According to MACE-MPA-0 (machine-learned potential), anti-rutile Ti2N (+3% uniaxial deformation along [100], cell otherwise fixed) (remark: without LO-TO splitting) has a highest Γ-point phonon frequency of 539 cm^-1. At the PET-MAD-S 1.6 (machine-learned potential) level, InScN2 (space group No. 156) (remark: without LO-TO splitting) shows a highest Γ-point phonon frequency of 557 cm^-1. At the GGA-PBE level, ZnMg3O4 (space group No. 65) (uniaxially strained by -0.8% along [010]) (remark: without LO-TO splitting) shows a highest Γ-point phonon frequency of 550 cm^-1. At the DFT-LDA level, ReMoS2Se2 (space group P3m1) (remark: without LO-TO splitting) shows a highest Γ-point phonon frequency of 442 cm^-1. According to r2SCAN meta-GGA, tetragonal SrC2 (space group I4/mmm) (+1.5% uniaxial strain along [110]) (remark: without LO-TO splitting) has a highest Γ-point phonon frequency of 1907 cm^-1. When unstrained SrC2 (I4/mmm) is measured, the highest zone-centre phonon is 1850 cm⁻¹ (powder). According to GGA-PBEsol, Ba2OsAlO6 (space group Fm-3m) (remark: not the ground state; without LO-TO splitting) has a highest Γ-point phonon frequency of 756 cm^-1. According to rev-vdW-DF2, an ultrathin sheet of AlN (ε_biax = -1.6% in plane) (remark: without LO-TO splitting) has a highest Γ-point phonon frequency of 928 cm^-1. According to GGA-PBE, hexagonal close-packed Y (remark: without LO-TO splitting) has a highest Γ-point phonon frequency of 148 cm^-1. According to MACE-MPA-0 (machine-learned potential), CuScOSe (space group No. 25) (remark: without LO-TO splitting) has a highest Γ-point phonon frequency of 424 cm^-1. At the SevenNet-l3i5 (machine-learned potential) level, ZnO (space group P42/mnm) (+1% uniaxial strain along [001]) (remark: without LO-TO splitting) shows a highest Γ-point phonon frequency of 536 cm^-1. When ZnO (P63mc) is measured, the highest zone-centre phonon is 552 cm⁻¹ (the silent B1 mode, at 10 K, by inelastic neutron scattering, on a single crystal). At the DFT-LDA level, CuAu-I ordered GaInAs2 ((001) biaxial strain, ε = +1.6%) (remark: without LO-TO splitting) shows a highest Γ-point phonon frequency of 239 cm^-1. According to PET-MAD-S 1.6 (machine-learned potential), GeHf2C2Sn (space group No. 156) (remark: without LO-TO splitting) has a highest Γ-point phonon frequency of 678 cm^-1. At the PBE+D3(BJ) level, Ga2TeSe (space group No. 160) (-2.25% biaxial (0001) strain at constant perpendicular cell length) (remark: without LO-TO splitting) shows a highest Γ-point phonon frequency of 299 cm^-1. At the GGA-PBEsol level, AlGaNP (space group No. 156) (under an applied pressure of 3 GPa) (remark: without LO-TO splitting) shows a highest Γ-point phonon frequency of 699 cm^-1. At the GGA-PBEsol level, Na2PdC2 (space group P-3m1) (-2% biaxial strain in the (0001) plane) (remark: without LO-TO splitting) shows a highest Γ-point phonon frequency of 1849 cm^-1. Experimentally, unstrained Na2PdC2 (P-3m1) has a highest zone-centre phonon of 1862 cm⁻¹ (powder, Raman). At the DFT-LDA level, rock-salt InAs (remark: without LO-TO splitting) shows a highest Γ-point phonon frequency of 128 cm^-1. Experimentally, InAs (F-43m) has a highest zone-centre phonon of 215 cm⁻¹ (polycrystal, far-infrared reflectivity).